We ran r2SCAN on AlGa2As3 in P3m1 and found that its theoretical minimum direct band gap is 1.244 eV.
When a sheet of InGaSSe in R3m (3 layers) is calculated with HSE06@PBE, the theoretical minimum direct band gap is 1.634 eV.
In the lab, bulk WS2 (P63/mmc) shows a smallest direct gap of 2.0 eV (300 K, A exciton transition energy, exciton binding not added). When a sheet of WS2 in P63/mmc (1 layer) is calculated with HSE06, the theoretical minimum direct band gap is 2.454 eV.
When a (11-20)-oriented surface of SrAl2Si2 in P-3m1 (slab thickness = 8.4 Å) is calculated with PBE+D4, the theoretical minimum direct band gap is 0.794 eV.
When a (110)-oriented surface of chalcopyrite BeSnP2 (slab thickness = 9.5 Å) is calculated with r2SCAN+D3(BJ), the theoretical minimum direct band gap is 0.952 eV.
When LiBeAs in P4/nmm is calculated with PBE, the theoretical minimum direct band gap is 1.304 eV.
When the (11-20) surface of Ga2AlP2As in P3m1 (3.9 Å film) is calculated with PBEsol, the theoretical minimum direct band gap is 1.954 eV.
When a (11-20)-oriented surface of Al2NP in P3m1 (slab thickness = 7.0 Å) is calculated with revPBE, the theoretical minimum direct band gap is 1.611 eV.
We ran PBE on a (010)-oriented surface of Li2PdO2 in Immm (slab thickness = 7.6 Å) and found that its theoretical minimum direct band gap is 1.131 eV.
We ran HSEsol on a (11-20)-oriented surface of Al2CS in R3m (slab thickness = 13.8 Å) and found that its theoretical minimum direct band gap is 1.593 eV.
We ran HSE06@PBE on AlBN2 in R3m and found that its theoretical minimum direct band gap is 5.384 eV.
When an ultrathin sheet of SnSSe in Cm (2-layer) is calculated with LDA, the theoretical minimum direct band gap is 0.855 eV.
When a (11-20)-oriented surface of ordered In0.2Ga0.8P0.6As0.4 in R3m (slab thickness = 4.0 Å) is calculated with PBEsol, the theoretical minimum direct band gap is 1.844 eV.
Experiment gives SiO2 (P42/mnm) an optical gap of 8.75 eV (single crystal, 290 K, optical absorption threshold). When SiO2 in Cc is calculated with LDA, the theoretical minimum direct band gap is 6.785 eV.
When a sheet of WMoS3Se in Cm (2 layers) is calculated with HSE06@PBE, the theoretical minimum direct band gap is 1.840 eV.
When the (11-20) surface of GaAlAs2 in P3m1 (8.0 Å film) is calculated with HSE06@PBE, the theoretical minimum direct band gap is 2.423 eV.
When a (10-11)-oriented surface of BaAg2S2 in P-3m1 (slab thickness = 13.5 Å) is calculated with r2SCAN, the theoretical minimum direct band gap is 1.255 eV.
When a (11-20)-oriented surface of Cs2HF in R-3m (slab thickness = 6.6 Å) is calculated with HSE06@PBE, the theoretical minimum direct band gap is 3.103 eV.
When the (010) surface of GeSi2N4 in P21/m (4.4 Å film) is calculated with LDA, the theoretical minimum direct band gap is 0.766 eV.
In experiments on BiSbSe2Te (tetradymite solid solution, R-3m), the band gap is 0.3 eV (77 K, scanning tunneling spectroscopy). When BiSbSe2Te in R3m is calculated with PBE+D3(BJ), the theoretical minimum direct band gap is 0.352 eV.
In experiments on bulk Bi2S1.5Te1.5 (alloy, R-3m), the band gap is 0.2 eV (ARPES at 10-80 K). We ran HSE06 on a (010)-oriented surface of ordered Bi2S1.5Te1.5 in Cm (slab thickness = 8.4 Å) and found that its theoretical minimum direct band gap is 1.554 eV.
When a (110)-oriented surface of ordered SrSe0.5S0.5 in P4/mmm (slab thickness = 12.4 Å) is calculated with HSE06@PBE, the theoretical minimum direct band gap is 3.429 eV.
We ran HSE06 on B2AlP2As in P3m1 and found that its theoretical minimum direct band gap is 2.346 eV.
In the lab, HfO2 (phase not stated) shows a smallest direct gap of 5.9 eV. We ran HSE06@PBE on anatase HfO2 and found that its theoretical minimum direct band gap is 6.452 eV.
When Pb2P2S7 in C2 is calculated with HSE06@PBE, the theoretical minimum direct band gap is 2.756 eV.
Experiment gives bulk SnO2 (P42/mnm) a band gap of 3.54 eV. We ran PBEsol on a (0001)-oriented surface of SnO2 in P3221 (slab thickness = 10.4 Å) and found that its theoretical minimum direct band gap is 1.729 eV.
We ran HSE06@PBE on MgZnSSe in R3m and found that its theoretical minimum direct band gap is 2.723 eV.
We ran PBE+D4 on a (11-20)-oriented surface of CuPt-ordered InP0.5As0.5 (slab thickness = 8.4 Å) and found that its theoretical minimum direct band gap is 1.098 eV.
We ran HSE06@PBE on an ultrathin sheet of AlCl3 in C2/m (4-layer) and found that its theoretical minimum direct band gap is 6.805 eV.
We ran optB88-vdW on sanmartinite (ZnWO4) and found that its theoretical minimum direct band gap is 2.894 eV.
As measured, bulk TiO2 (rutile, P42/mnm) has a smallest direct gap of 3.2 eV. We ran PBEsol on the (001) surface of rutile TiO2 in P42/mnm (7.4 Å film) and found that its theoretical minimum direct band gap is 1.655 eV.
When bulk PbCl2 (orthorhombic, Pnma) is measured, the band gap is 4.88 eV (298 K). We ran LDA (VWN) on a (110)-oriented surface of PbCl2 in Fm-3m (slab thickness = 9.8 Å) and found that its theoretical minimum direct band gap is 3.443 eV.